DFT results

DFT (PBE) run on In6PAs4Sb (space group P3m1, no. 156), -1.2% strain applied along the [0001] axis finished: strain-induced change in total energy = 1.195 meV/atom, σ (uniaxial, tension positive) = -0.968 GPa
MACE-MPA-0 (machine-learned potential) run on VNbN (space group P3m1, no. 156) finished: compression modulus = 234 GPa
DFT (PBE) run on Cr3SnN (space group R-3m) finished: net magnetization = 0.00 μ_B/atom
PET-OMat-S (machine-learned potential) run on Ru5Co3Al8 (space group Pmmm, no. 47) finished: arithmetic mean of the Voigt and Reuss shear moduli = 100.1 GPa, Hill Young's modulus E_H = 254.2 GPa, Voigt-Reuss-Hill Poisson ratio ν_VRH = 0.270, longitudinal acoustic velocity (polycrystalline average) = 6.631 km/s, transverse sound velocity v_t of the polycrystalline aggregate = 3.722 km/s, Θ_D (elastic) = 525.8 K
SCAN run on TiAl2 (space group Cmmm, no. 65), +3.6% shear, axes [010] and [100] finished: D(E) averaged from about 0.2 eV below to about 0.2 eV above E_F = 0.397 states/eV per atom
DFT (PBE) run on VHfS4 (space group P2/m, no. 10) (remark: doubtful: it includes the strain energy of another functional's geometry) finished: ΔH_f = -1.20 eV/atom
DFT (PBEsol) run on MgZn7O8 (space group C2/m, no. 12), biaxially strained by -1% in the (001) plane finished: V/N = 9.6 Å³ per atom
DFT (PBEsol) run on GeSiO4 (space group P-421m, no. 113), +1.5% strain applied along the [001] axis finished: strain-induced change in total energy = 2.856 meV/atom, σ (uniaxial, tension positive) = 7.219 GPa
PBE0 run on luzonite-type Ga3InP4 (space group P-43m, no. 215) finished: calculated minimum vertical band gap = 2.777 eV
PET-OMAD-S (machine-learned potential) run on WTiO4 (space group Cmmm, no. 65), +1.5% strain applied along the [100] axis finished: strain-induced change in total energy = 3.731 meV/atom, σ (uniaxial, tension positive) = 7.317 GPa
MACE-MPA-0 (machine-learned potential) run on Cd5S2SeTe2 (space group R3m, no. 160), biaxially strained by -1% in the (0001) plane finished: strain-induced change in total energy = 1.382 meV/atom, mean in-plane stress (negative in compression) = -0.725 GPa
DFT (PBE) run on BaMnPAs (space group I4/mmm, no. 139), biaxially strained by +1.6% in the (110) plane finished: net magnetization = 0.00 μ_B/atom
DFT (PBE) run on PtPd5 (space group Pmmm, no. 47) finished: D(E) averaged from about 0.2 eV below to about 0.2 eV above E_F = 2.087 states/eV per atom
Tersoff (force field) run on GeSi3 (space group P3m1, no. 156), biaxially strained by -2% in the (10-10) plane (remark: without LO-TO splitting) finished: maximum zone-center phonon frequency (no LO-TO splitting) = 540 cm⁻¹; vs experiment: Si0.75Ge0.25 (diamond-type random alloy, Fd-3m): highest zone-centre phonon = 502 cm⁻¹ (film, 300 K, Raman scattering)
rev-vdW-DF2 run on HfMoSe4 (space group P-3m1, no. 164), biaxially strained by +1.5% in the (0001) plane finished: D(E) averaged from about 0.4 eV below to about 0.4 eV above E_F = 0.176 states/eV per atom
B3LYP run on CrSi2 (space group P6422) finished: calculated minimum vertical band gap = 1.828 eV; vs experiment: smallest direct gap = 0.67 eV (optical absorption)